Calculated properties

SnCN2 [No. 62], spin-unpolarized
functional: r2SCAN
formation energy: 0.1 eV per atom

TiMnAuP [No. 6]
functional: r2SCAN+rVV10
formation energy: -0.8 eV per atom

Mn4As3 [C2/m]
functional: r2SCAN
formation energy: -0.4 eV per atom

VNiC [No. 51]
functional: r2SCAN
formation energy: -0.3 eV per atom

In2MoO3 [P-1]
functional: r2SCAN
formation energy: -1.5 eV per atom

LaTiAs2 [No. 12]
functional: r2SCAN+rVV10
formation energy: -1.4 eV per atom

Bi3GaTe6 [No. 156]
functional: r2SCAN+rVV10
formation energy: -0.3 eV per atom

Nb3Ge5 [No. 144]
functional: r2SCAN
formation energy: -0.3 eV per atom

BaAlO2(O2) [No. 2]
functional: r2SCAN
formation energy: -2.4 eV per atom

CsCl-type TiFe
functional: r2SCAN
formation energy: -0.2 eV per atom
measured: formation enthalpy -45 kJ/mol (at 298 K, by solution calorimetry)

CrMnAsF [P2/m]
functional: r2SCAN+rVV10
formation energy: -1.2 eV per atom

Ca3Ga3As4 [No. 12]
functional: r2SCAN
formation energy: -0.9 eV per atom

BaSnRuO5 [R3m]
functional: r2SCAN
formation energy: -1.9 eV per atom

MgAl3O [No. 156], spin-unpolarized
functional: r2SCAN
formation energy: -1.1 eV per atom

NbV2Pd9 [No. 139]
functional: r2SCAN
formation energy: -0.3 eV per atom

CsFeO2 [No. 198]
functional: HSE06
formation energy: -1.7 eV per atom

Mg4Ni3Mn5O16 [No. 10]
functional: r2SCAN+U
formation energy: -2.1 eV per atom

RbCeHgO3 [No. 8]
functional: r2SCAN
formation energy: -2.3 eV per atom

PtAlNbO6 [No. 33]
functional: r2SCAN
formation energy: -2.2 eV per atom

Na15CaIn4O9F11 [No. 6]
functional: r2SCAN
formation energy: -2.5 eV per atom

In3Ge2 [P-3m1]
functional: r2SCAN
formation energy: 0.0 eV per atom

InCr2BS6 [P21/c]
functional: r2SCAN+rVV10
formation energy: -0.8 eV per atom

Ba3BiSnO4 [No. 1]
functional: r2SCAN
formation energy: -2.1 eV per atom

YRu2O5 [No. 62]
functional: r2SCAN
formation energy: -1.9 eV per atom